Lu₂OS₂ (P2₁/c) by SevenNet-0 (machine-learned potential) → bulk modulus B 90 GPa
titanium platinum nickel silicide Ti₃Pt₂NiSi₃ (Cc) by SevenNet-l3i5 (machine-learned potential) → bulk modulus B 169 GPa
CeLi₂In intermetallic (P4/mmm) by PBEsol → bulk modulus B 33 GPa
ordered Cd₀.₃₇₅Hg₀.₁₂₅Zn₀.₅S (R3m) by Stillinger-Weber (force field) → bulk modulus B 81 GPa
gadolinium oxide Gd₂O₃ (P6₃/mmc) by MACE-MPA-0+D3(BJ) (machine-learned potential) → bulk modulus B 123 GPa [measured: Gd2O3 (Ia-3): bulk modulus = 134 GPa (powder, equation of state)]
HfIr intermetallic (P4/mmm), at the lattice parameters of NbIr by r2SCAN → bulk modulus B 306 GPa
Cu2B2S3Se (P1) by PET-OMAD-S (machine-learned potential) → bulk modulus B 115 GPa
In₅NAs₄ (I4/mmm) by PET-OMat-S (machine-learned potential) → bulk modulus B 55 GPa
elpasolite Cs₂KCrF₆ by LDA+U → bulk modulus B 51 GPa
manganese platinum selenide MnPtSe₄ (C2/m) by r2SCAN+rVV10 → bulk modulus B 38 GPa
ordered Mg₀.₂₅Hg₀.₇₅Se₀.₂₅Te₀.₇₅ (R3m) by PET-MAD-S 1.6+D3(BJ) (machine-learned potential) → bulk modulus B 43 GPa
ScAg₄Sn intermetallic (F4̄3m) by SevenNet-0 (machine-learned potential) → bulk modulus B 83 GPa